Simulation summary

We ran r²SCAN on BaZnOTe (R3m) and found that its high-frequency dielectric constant ε∞ (r2SCAN) is 5.52.

When LiAs2PO7 (P21) is calculated with r²SCAN, the high-frequency dielectric constant ε∞ (r2SCAN) is 2.92.

We ran r²SCAN on lithium calcium silicate (I-42m) and found that its high-frequency dielectric constant ε∞ (r2SCAN) is 2.90.

We ran r²SCAN on magnesium scandium selenide spinel and found that its high-frequency dielectric constant ε∞ (r2SCAN) is 6.64.

When beta-Si3N4 (P63/m) is calculated with r²SCAN, the high-frequency dielectric constant ε∞ (r2SCAN) is 4.00. Experiment gives it an electronic permittivity of 4.

We ran r²SCAN on rubidium dihydrogen phosphite (P1) and found that its high-frequency dielectric constant ε∞ (r2SCAN) is 2.18.

When sodium iodate (Pnma) is calculated with r²SCAN, the high-frequency dielectric constant ε∞ (r2SCAN) is 3.21.

When NaIrSnH6 (F-43m) is calculated with r²SCAN, the high-frequency dielectric constant ε∞ (r2SCAN) is 6.09.